Computed values

Q: What does DFT-r2SCAN give for Mo3W2Nb3 (Immm) (-1% biaxial strain in the (001) plane)?
A: The density of states N(E) averaged over approximately EF ± 0.2 eV is 0.446 states/eV per atom, the strain energy per atom is 4.256 meV atom⁻¹ and the average in-plane normal stress (+ tensile, − compressive) is -4.303 GPa.

Q: What does DFT-r2SCAN give for Bi2VZr3Ti3 (P-62m)?
A: The density of states N(E) averaged over approximately EF ± 0.2 eV is 0.922 states/eV per atom.

Q: What does r2SCAN+D4 give for La2Te2S (R-3m) (-1.5% biaxial strain in the (0001) plane)?
A: The directionally averaged hole effective mass (harmonic mean) is 0.643 m₀, the strain energy per atom is 3.380 meV atom⁻¹ and the average in-plane normal stress (+ tensile, − compressive) is -1.004 GPa.

Q: What does GAM give for InCuSe2 (C2/m) (P2/m order with 50% unlike pairs)?
A: The density of states N(E) averaged over approximately EF ± 0.4 eV is 0.409 states/eV per atom.

Q: What does PET-OMAD-S (machine-learned potential) give for Au2Ag6P (Immm)?
A: The lowest optical phonon frequency at Γ (imaginary shown as negative) is -32.26 1/cm.

Task: estimate the v2-sregTM result for MoW5Nb4 (P4/mmm).
Answer: density of states N(E) averaged over approximately EF ± 0.2 eV 0.512 states/eV per atom

Task: estimate the optB88-vdW result for C14H8S2 (P21/c).
Answer: theoretical smallest valence-to-conduction band gap at the same k-point 2.705 eV

Q: What does DFT (LDA) give for WHf2Si2Ge (Cmmm) (remark: doubtful: it includes the strain energy of another functional's geometry)?
A: The formation energy from the elements is -0.34 eV atom⁻¹.

Q: What does PET-OMAD-S (machine-learned potential) give for Cu2CaO3 (Pmmn) (+1.5% uniaxial strain along [100])?
A: The V/N is 12.1 Å^3/atom.

Task: estimate the DFT-PBEsol result for Ta3Sn (Pm-3n) (+2% biaxial strain in the (110) plane).
Answer: V/N 18.5 Å^3/atom
Experiment gives unstrained Ta3Sn (Pm-3n) a volume of 18.36 Å³/atom (diffraction).

Q: What does HSEsol give for BaSrY2O5 (P-1) (+1.5% biaxial strain in the (001) plane)?
A: The theoretical electronic band gap is 4.53 eV.

Task: estimate the DFT-r2SCAN result for PtCo3Fe3Mn (Pmm2) (+2.4% biaxial strain in the (010) plane).
Answer: lattice constant a 2.925 angstrom, lattice parameter b 4.098 angstrom, lattice parameter c 8.456 angstrom, calculated density 9.736 g/cm³, nearest-neighbor distance averaged over all atoms 2.493 angstrom and shortest Co–neighbor distance in the first coordination shell 2.418 angstrom

Task: estimate the CHGNet 0.3.0 (machine-learned potential) result for Sc4SnSe3 (Cmmm) (-0.75% biaxial strain in the (010) plane).
Answer: V/N 21.8 Å^3/atom

Q: What does r2SCAN+rVV10 give for Al2AuPd (C2/m)?
A: The theoretical electronic band gap is 0.00 eV.

Q: What does SevenNet-0 (machine-learned potential) give for Hg5CrNi2O8 (P4/mmm)?
A: The V/N is 13.7 Å^3/atom.

Task: estimate the PBEsol+SOC result for Cu3V (P63/mmc) (remark: not the ground state).
Answer: density of states N(E) averaged over approximately EF ± 0.2 eV 0.898 states/eV per atom, max. atomic spin moment ms 1.393 μ_B and max. abs. orbital moment on a single atom 0.006 μ_B

Q: What does DFT-PBEsol give for Al10In2AsP7Sb4 (Cm)?
A: The V/N is 24.2 Å^3/atom.

Q: What does DFT-r2SCAN give for LaLiCdAs2 (P3m1) (-1.5% biaxial strain in the (0001) plane)?
A: The V/N is 23.6 Å^3/atom.

Task: estimate the DFT-r2SCAN result for W2Hf3C5 (R-3m).
Answer: calculated density 13.87 g/cm³, nearest-neighbor distance averaged over all atoms 2.245 angstrom, lattice constant a 3.200 angstrom, lattice parameter c 39.00 angstrom and average Hf-site bond length (6 nearest neighbors) 2.292 angstrom

Task: estimate the DFT (LDA) result for FeSc2Mg (P4/mmm) (remark: doubtful).
Answer: average band velocity magnitude at EF 3.039 10⁵ m/s

Task: estimate the DFT-r2SCAN result for Al5AsSb4 (I-4).
Answer: directionally averaged hole effective mass (harmonic mean) 0.215 m₀, Hill-averaged shear modulus GH 34.63 GPa, polycrystalline Young's modulus (Hill) 86.97 GPa, single-crystal elastic constant C11 98.66 GPa and single-crystal elastic constant C12 36.02 GPa

Q: What does optB88-vdW give for Ru3YSi2 (P6/mmm) (+2% biaxial strain in the (10-10) plane, other dimensions held) (remark: doubtful)?
A: The density of states N(E) averaged over approximately EF ± 0.2 eV is 0.989 states/eV per atom.

Task: estimate the DFT-r2SCAN result for H-type La2Si2O7 (+0.75% uniaxial strain along [010]).
Answer: strain energy per atom 0.346 meV atom⁻¹ and uniaxial stress (tension positive) 1.105 GPa

Q: What does DFT-PBEsol give for Pb2P2O7 (C2/m)?
A: The theoretical electronic band gap is 2.96 eV.

Task: estimate the MGGAC result for RbKN6 (I422).
Answer: theoretical smallest valence-to-conduction band gap at the same k-point 5.023 eV

Task: estimate the LDA (VWN) result for NbSeS (P-3m1) (P-3m1 order with 12% unlike pairs) (remark: doubtful: it includes the strain energy of another functional's geometry).
Answer: total energy minus that of the P-3m1 configuration in which 25% of pairs are unlike -4.302 meV atom⁻¹

Q: What does DFT-PBEsol give for Al2NiRu4Ta (R-3m)?
A: The V/N is 13.5 Å^3/atom.

Task: estimate the r2SCAN+SOC result for Nb2Mo5W5 (P2/c) (+1% biaxial strain in the (001) plane, other dimensions held).
Answer: density of states N(E) averaged over approximately EF ± 0.4 eV 0.456 states/eV per atom

Q: What does rSCAN give for AgCa2LiCl6 (R3) (+2% biaxial strain in the (0001) plane)?
A: The me* is 0.53 m₀.

Task: estimate the PET-MAD-S 1.6 (machine-learned potential) result for Mg3AuRh4 (I4/mmm).
Answer: Hill-averaged shear modulus GH 63.21 GPa, polycrystalline Young's modulus (Hill) 165.7 GPa, maximum zone-centre phonon frequency ω_max of the modelled cell 333.6 1/cm, energy relative to the ordered P4/mmm structure -22.99 meV atom⁻¹, Hill-averaged Poisson ratio 0.311 and polycrystalline longitudinal sound velocity 4.923 km/s

Task: estimate the r2SCAN+rVV10 result for AsO2 (Pmna).
Answer: V/N 12.9 Å^3/atom
Experimentally, AsO2 (Pnma) has a volume of 13.63 Å³/atom (diffraction).

Task: estimate the DFT-r2SCAN result for RuW2Ta (Fm-3m) (on the lattice of TaW2Ag).
Answer: density of states N(E) averaged over approximately EF ± 0.2 eV 0.800 states/eV per atom